First-principles data

tetragonal Ag2 Co1 Ti1 (space group P4mm) was studied in DFT-PBEsol, where its single-crystal elastic constant C13 equals 126.8 GPa, its single-crystal elastic constant C33 equals 143.1 GPa, its single-crystal elastic constant C44 equals 63.83 GPa, its Drude plasma energy ħω_p averaged over directions equals 4.016 eV, its in-plane Drude plasma frequency equals 3.859 eV and its ħω_p,c equals 4.312 eV. Within DFT-PBEsol, Mo2NP (space group P-6m2) is found to have a ρ of 8.280 g/cm3, a ⟨dNN⟩ of 2.258 Å, a unit cell dimension a of 2.989 Å, a unit-cell parameter c of 6.142 Å and an average N-site bond length (6 nearest neighbors) of 2.203 Å. rock-salt CaO (space group Fm-3m) was studied in DFT-PBEsol, where its ρ equals 3.437 g/cm3, its ⟨dNN⟩ equals 2.384 Å, its unit cell dimension a equals 4.767 Å and its average Ca-site bond length (6 nearest neighbors) equals 2.384 Å. Experimentally, it has a density of 3.35 g/cm³ (halite, calculated from molar volume) and a = 4.81 Å (powder, X-ray diffraction). Within DFT-PBE, CaC2 (space group I4/mmm) (at 15 GPa) is found to have a calculated electronic band gap of 0.52 eV.